Simulation summary

r²SCAN predicts that La2PdCuO6 (space group R-3) (+1% biaxial strain in the (0001) plane) has a unit-cell edge length a of 5.708 Å, a c lattice constant of 13.09 Å, a density ρ of 7.332 g/cm3, an avg. NN distance r_NN of 2.095 Å, a shortest center-to-vertex distance in the Cu coordination polyhedron of 2.012 Å and a maximum first-shell Cu–neighbour separation r_max of 2.012 Å.
r²SCAN gives NiPdSn8 (space group C222) a unit-cell edge length a of 6.374 Å, a lattice parameter b of 11.57 Å, a c lattice constant of 6.369 Å, a density ρ of 7.881 g/cm3 and an avg. NN distance r_NN of 2.721 Å.
PBEsol predicts that Ge2STe (space group R3m) (+0.75% biaxial strain in the (0001) plane) has a unit-cell edge length a of 4.000 Å, a c lattice constant of 19.55 Å, a density ρ of 5.609 g/cm3, an avg. NN distance r_NN of 2.717 Å, a shortest center-to-vertex distance in the Te coordination polyhedron of 2.821 Å and a maximum first-shell Te–neighbour separation r_max of 3.048 Å.
r2SCAN+rVV10 gives ReCl6 (rhenium hexachloride) (space group P-31m) (-1% biaxial strain in the (0001) plane) a unit-cell edge length a of 5.862 Å, a c lattice constant of 5.450 Å, a density ρ of 4.085 g/cm3, an avg. NN distance r_NN of 2.282 Å, a shortest center-to-vertex distance in the Re coordination polyhedron of 2.282 Å and a maximum first-shell Re–neighbour separation r_max of 2.282 Å.
PBEsol predicts that MgPb2ZnS4 (space group I-4) (remark: doubtful: the cell's symmetry or starting geometry may have kept it from a lower structure) has a unit-cell edge length a of 6.282 Å, a c lattice constant of 10.76 Å and a density ρ of 4.946 g/cm3.
r²SCAN predicts that Mg2Sc2Pt3 (space group R-3m) (-3% biaxial strain in the (0001) plane) has a unit-cell edge length a of 4.441 Å, a c lattice constant of 22.20 Å, a density ρ of 9.510 g/cm3, an avg. NN distance r_NN of 2.689 Å, a shortest center-to-vertex distance in the Pt coordination polyhedron of 2.654 Å and a maximum first-shell Pt–neighbour separation r_max of 3.120 Å.
r²SCAN gives copper(II) molybdate-III (space group P-1) (-2% biaxial strain in the (001) plane) a unit-cell edge length a of 4.638 Å, a lattice parameter b of 4.769 Å, a c lattice constant of 5.968 Å, a density ρ of 5.683 g/cm3, an avg. NN distance r_NN of 1.833 Å and a shortest center-to-vertex distance in the Cu coordination polyhedron of 1.904 Å. As measured, CuMoO4 (P-1) has a = 4.737, b = 4.872, c = 5.864 Å (crystal structure determination, on the paper's own axes).
r²SCAN predicts that Ti3RuCoCu (space group I4/mmm) (+1.5% biaxial strain in the (001) plane) has a unit-cell edge length a of 4.364 Å, a c lattice constant of 18.00 Å, a density ρ of 7.116 g/cm3, an avg. NN distance r_NN of 2.635 Å, a shortest center-to-vertex distance in the Cu coordination polyhedron of 2.656 Å and a maximum first-shell Cu–neighbour separation r_max of 3.086 Å.
r²SCAN gives Ta11Cr (space group Cmmm) a unit-cell edge length a of 4.635 Å, a lattice parameter b of 13.87 Å, a c lattice constant of 6.558 Å, a density ρ of 16.08 g/cm3, an avg. NN distance r_NN of 2.788 Å and a shortest center-to-vertex distance in the Cr coordination polyhedron of 2.742 Å.
PBEsol gives Hg2AlBi5 (space group Cm) (remark: doubtful: the result may have an error that comes from the set-up or the analysis) a unit-cell edge length a of 9.629 Å, a c lattice constant of 6.807 Å and a ∠(a, c) of the conventional cell of 132.9 deg.
r²SCAN gives Rb2KAg3Sb2 (space group R-3m) (-1% biaxial strain in the (10-10) plane) a unit-cell edge length a of 6.398 Å, a c lattice constant of 22.68 Å, a density ρ of 4.868 g/cm3, an avg. NN distance r_NN of 3.104 Å, a shortest center-to-vertex distance in the Rb coordination polyhedron of 3.614 Å and a maximum first-shell Rb–neighbour separation r_max of 4.115 Å.
HSE06+D3 predicts that beta-gallium(II) selenide (-2% uniaxial strain along [11-20]) has a unit-cell edge length a of 3.755 Å, a c lattice constant of 16.48 Å, a density ρ of 4.970 g/cm3, an avg. NN distance r_NN of 2.445 Å, a shortest center-to-vertex distance in the Se coordination polyhedron of 2.445 Å and a maximum first-shell Se–neighbour separation r_max of 2.459 Å. In the lab, unstrained GaSe (hexagonal, P63/mmc) shows a density of 5.03 g/cm³. In the lab, unstrained GaSe (β, P63/mmc) shows a = 3.75 Å.
r²SCAN predicts that TaNbW6 (space group Cmmm) has a unit-cell edge length a of 6.393 Å, a lattice parameter b of 9.035 Å, a c lattice constant of 4.520 Å, a density ρ of 17.51 g/cm3 and an avg. NN distance r_NN of 2.764 Å.
PBEsol predicts that In2AlN3 (space group Cm) has a unit-cell edge length a of 12.51 Å, a lattice parameter b of 3.377 Å, a c lattice constant of 8.066 Å, a density ρ of 6.037 g/cm3, an avg. NN distance r_NN of 1.996 Å and a ∠(a, c) of the conventional cell of 105.3 deg.
PBEsol predicts that Rb2MgCl2Br2 (space group I4/mmm) has a unit-cell edge length a of 4.995 Å, a c lattice constant of 16.85 Å, a density ρ of 3.365 g/cm3 and an avg. NN distance r_NN of 2.807 Å.
PBEsol gives TiMo2 (space group Fd-3m) a unit-cell edge length a of 7.340 Å, a density ρ of 8.053 g/cm3 and an avg. NN distance r_NN of 2.744 Å.
r²SCAN gives Sc4PtCu2Ga (space group R-3m) a unit-cell edge length a of 4.630 Å, a c lattice constant of 22.73 Å, a density ρ of 6.752 g/cm3 and an avg. NN distance r_NN of 2.803 Å.
HSE06 gives La2PbTiO6 (space group R3) a unit-cell edge length a of 5.879 Å, a c lattice constant of 15.61 Å, a density ρ of 6.703 g/cm3 and an avg. NN distance r_NN of 2.102 Å.
r2SCAN+D3(BJ) predicts that C6F6 (space group P21/c) has a unit-cell edge length a of 5.921 Å, a lattice parameter b of 4.650 Å, a c lattice constant of 10.46 Å, a density ρ of 2.168 g/cm3, an avg. NN distance r_NN of 1.329 Å and a ∠(a, c) of the conventional cell of 98.17 deg. As measured, C6F6 (phase not stated) has a density of 2.7 g/cm³.
r²SCAN predicts that TiCuAu (space group P6/mmm) has a unit-cell edge length a of 4.502 Å, a c lattice constant of 10.43 Å, a density ρ of 11.18 g/cm3 and an avg. NN distance r_NN of 2.522 Å.
r²SCAN gives BaSrBi4O12 (space group C2/m) (-1.6% biaxial strain in the (001) plane) a unit-cell edge length a of 12.26 Å, a lattice parameter b of 9.558 Å, a c lattice constant of 5.670 Å, a density ρ of 6.968 g/cm3, an avg. NN distance r_NN of 2.162 Å and a shortest center-to-vertex distance in the Bi coordination polyhedron of 2.095 Å.
HSE06 predicts that monoclinic gallium sesquisulfide (+1.2% biaxial strain in the (001) plane) has a unit-cell edge length a of 11.41 Å, a lattice parameter b of 6.546 Å, a c lattice constant of 7.062 Å, a density ρ of 3.475 g/cm3, an avg. NN distance r_NN of 2.249 Å and a shortest center-to-vertex distance in the Ga coordination polyhedron of 2.204 Å. Experiment gives Ga2S3 (monoclinic ordered metal-deficient zinc blende, Cc) a = 11.117 Å (Cc setting, powder XRD, on the paper's own axes). Experiment gives unstrained Ga2S3 (Cc) a density of 3.7 g/cm³.
r²SCAN predicts that CuAl8 (space group I4/mmm) (+1% biaxial strain in the (001) plane) has a unit-cell edge length a of 8.464 Å, a c lattice constant of 3.917 Å, a density ρ of 3.307 g/cm3, an avg. NN distance r_NN of 2.763 Å, a shortest center-to-vertex distance in the Cu coordination polyhedron of 2.759 Å and a maximum first-shell Cu–neighbour separation r_max of 2.789 Å.
r²SCAN predicts that InPd6Te (space group P4/mmm) (+2% uniaxial strain along [110]) has a unit-cell edge length a of 4.051 Å, a c lattice constant of 7.990 Å, a density ρ of 11.16 g/cm3, an avg. NN distance r_NN of 2.831 Å, a shortest center-to-vertex distance in the Pd coordination polyhedron of 2.830 Å and a maximum first-shell Pd–neighbour separation r_max of 2.898 Å.
HSE06 gives CdZn7O8 (space group P3m1) (+1% biaxial strain in the (11-20) plane) a unit-cell edge length a of 3.307 Å, a c lattice constant of 21.61 Å, a density ρ of 5.722 g/cm3, an avg. NN distance r_NN of 2.000 Å, a shortest center-to-vertex distance in the Zn coordination polyhedron of 1.977 Å and a maximum first-shell Zn–neighbour separation r_max of 2.007 Å.
HSE06 predicts that dreyerite (bismuth orthovanadate) (+2.25% uniaxial strain along [001]) has a unit-cell edge length a of 7.252 Å, a c lattice constant of 6.564 Å, a density ρ of 6.232 g/cm3, an avg. NN distance r_NN of 1.820 Å, a shortest center-to-vertex distance in the V coordination polyhedron of 1.708 Å and a maximum first-shell V–neighbour separation r_max of 1.708 Å. Experimentally, unstrained BiVO4 (I41/amd) has a = 7.307, c = 6.466 Å. Experimentally, unstrained BiVO4 (dreyerite, I41/amd) has a density of 6.25 g/cm³ (X-ray).
PBEsol gives MgPb2SnS4 (space group C2/m) a unit-cell edge length a of 13.43 Å, a lattice parameter b of 4.013 Å, a c lattice constant of 7.009 Å, a density ρ of 6.130 g/cm3, an avg. NN distance r_NN of 2.735 Å and a ∠(a, c) of the conventional cell of 100.4 deg.
HSE06+D3 predicts that C28H16N2 (space group C2/c) (at 1.5 GPa) has a unit-cell edge length a of 10.52 Å, a lattice parameter b of 23.67 Å, a c lattice constant of 6.999 Å, a density ρ of 1.469 g/cm3, an avg. NN distance r_NN of 1.159 Å and a shortest center-to-vertex distance in the C coordination polyhedron of 1.078 Å. Experimentally, C28H16N2 (C2/c) has a = 11.053, b = 23.965, c = 7.263 Å (190 K, on the paper's own axes).
HSE06 predicts that CuPN2 (space group I-42d) (-1.2% biaxial strain in the (001) plane) has a unit-cell edge length a of 4.429 Å, a c lattice constant of 7.715 Å, a density ρ of 5.379 g/cm3, an avg. NN distance r_NN of 1.750 Å, a shortest center-to-vertex distance in the Cu coordination polyhedron of 2.096 Å and a maximum first-shell Cu–neighbour separation r_max of 2.096 Å. When unstrained CuPN2 (I-42d) is measured, a = 4.503, c = 7.616 Å (powder X-ray diffraction).
PBEsol gives Co3Cu3Al2 (space group Amm2) (-0.75% biaxial strain in the (001) plane) a unit-cell edge length a of 4.063 Å, a lattice parameter b of 5.000 Å, a c lattice constant of 8.846 Å, a density ρ of 7.788 g/cm3, an avg. NN distance r_NN of 2.483 Å and a shortest center-to-vertex distance in the Al coordination polyhedron of 2.491 Å.
r²SCAN predicts that Pb4CdS2Te3 (space group Cm) (at 2 GPa) has a unit-cell edge length a of 14.70 Å, a lattice parameter b of 4.297 Å, a c lattice constant of 10.47 Å, a density ρ of 7.869 g/cm3, an avg. NN distance r_NN of 2.898 Å and a shortest center-to-vertex distance in the Te coordination polyhedron of 2.898 Å.
HSE06 gives TlHF2 (space group P63/mmc) a unit-cell edge length a of 4.358 Å, a c lattice constant of 9.904 Å, a density ρ of 4.962 g/cm3 and an avg. NN distance r_NN of 1.563 Å.